Formula  Space group  Functional  Remark  Volume [Å³ per atom]  observed
SnSi3Ge6  Cm  PET-OMAD-S (machine-learned potential)  -  23  -
Rb<sub>2</sub>PtC<sub>2</sub>  P-3m1  r²SCAN  -  26  volume 26.08 Å³/atom (diffraction)
GaSb<sub>2</sub>O<sub>4</sub>Br  P4/mmm  GGA-PBEsol  -  15  -
Ti2TaB6  P6/mmm  MACE-MPA-0 (machine-learned potential)  -  9  -
Fr<sub>2</sub>RhF<sub>5</sub>  P4/mmm  GGA-PBEsol  -  23  -
Zn<sub>4</sub>SnSSe<sub>4</sub>  R3m  GGA-PBEsol  -  19  -
Ti5Pb  P2/m  GGA-PBEsol  doubtful: it relaxed to a cell whose proportions differ from the given one's by over 8%  18  -
YPdCdGe<sub>2</sub>  F222  AM05  -  19  -
ordered Zn<sub>0.5</sub>Hg<sub>0.5</sub>S  Pmn2<sub>1</sub>  HISS  -  23  -
ordered Nb<sub>2</sub>BSn<sub>0.5</sub>Ge<sub>0.5</sub>  P-6m2  r²SCAN  -  16  -
Sc<sub>2</sub>GeSe  P6<sub>3</sub>/mmc  r²SCAN+SOC  -  21  -
CaInSCl  R3m  r²SCAN+rVV10  -  28  -
NiAl  P2<sub>1</sub>3  LDA  -  12  NiAl (Pm-3m): volume 11.96 Å³/atom (diffraction)
ScAlN2  P-4m2  r²SCANh  -  12  -
ordered Mg<sub>0.5</sub>Cd<sub>0.5</sub>O  R-3m  MS2  -  11  -
NaIrS2  R-3m  GGA-PBEsol  -  21  -